{"formula": "gallium monosulfide", "sg": "#186", "xc": "PBE+D3(BJ)", "atomic volume [Å3/atom]": 21.7, "expt.": "GaS (P63/mmc): volume = 21.57 Å³/atom (diffraction)"}
{"formula": "Y2ScInN4", "sg": "P2/m", "case": "-0.5% biaxial strain in the (010) plane", "xc": "MACE-MPA-0+D3(BJ) (machine-learned potential)", "atomic volume [Å3/atom]": 13.0}